Calculated properties

formula; space group; case; functional; remark; volume [Å³/atom]; lab value
EuMgAl₃; I-4m2; -; r2SCAN; -; 22; -
ordered Ba₀.₅Sr₀.₅Mn₂O₄; P-31m; -; PBEsol; -; 15; -
W₂Rh₂CoAl₅; P-1; C2/m atomic arrangement; PBEsol; -; 14; -
Mn₂Ag₂AsS₆; C2/m; ordered C2/m structure with 67% unlike-atom pairs; MACE-MPA-0 (machine-learned potential); not the ground state; 22; -
Mn5Fe2Ni7; P4/mmm; +1.2% biaxial strain in the (001) plane; MEAM (force field); -; 12; -
L12 TaCo₃; -; -; PBEsol; -; 12; volume 12.36 Å³/atom (diffraction)
VWMoMn; P4₂/mmc; +0.5% uniaxial deformation along [001]; PBEsol; -; 14; -
C₁₃H₆Cl₂N₃O₂; P2₁/c; under biaxial strain of -3% in the (001) plane; rVV10; -; 11; unstrained C13H6Cl2N3O2 (P21/c): volume 12.42 Å³/atom (293 K, diffraction)
Ti₅Co₂; C2/c; -; r2SCAN; -; 15; -
L12 Ti₃Au; -; -; MACE-MPA-0 (machine-learned potential); -; 17; volume 17.83 Å³/atom (diffraction)
ordered W₀.₂₅Mo₀.₇₅S₁.₇₅Te₀.₂₅; Pm; -; r2SCAN+rVV10; -; 19; -
Sc₇Ni₂Te₂; Imm2; -1.5% uniaxial deformation along [100]; r2SCAN; -; 21; -
L12 VRh₃; -; under biaxial strain of +0.8% in the (001) plane; PBEsol; -; 13; unstrained VRh3 (Pm-3m): volume 13.55 Å³/atom (diffraction)
ordered Hf₀.₂₅Zr₀.₂₅Ti₀.₅NbGe; Amm2; -; r2SCAN; -; 18; -
PbHfS₃; Pm-3m; -; r2SCAN; -; 24; PbHfS3 (Pnma): volume 23.40 Å³/atom (diffraction)
Ti₃MoNi₄; R-3m; -; MACE-MPA-0 (machine-learned potential); -; 13; -
Hg₆Se₄TeS; C222; -; PBEsol; -; 29; -
Th3P4-type La₃S₄; -; -; MACE-MPA-0 (machine-learned potential); -; 24; volume 23.76 Å³/atom (diffraction)
SO2; Aea2; at 6 GPa; PET-MAD-S 1.6+D3(BJ) (machine-learned potential); -; 14; SO2 (Aea2) at ambient pressure: volume 18.45 Å³/atom (143 K, diffraction)
Au₂CdSiSe₂Te₂; Fmm2; -; r2SCAN50; -; 27; -
Ga₂AlP₃; Cm; under an applied pressure of 1 GPa; r2SCAN; -; 20; -
ordered InAs₀.₂₅Sb₀.₇₅; Pmm2; -; MACE-MPA-0 (machine-learned potential); -; 34; -
Cs₂NbVS₄; P-6m2; -; LDA; -; 20; -
Cs₂AuAs; Cmcm; -; r2SCAN; -; 37; -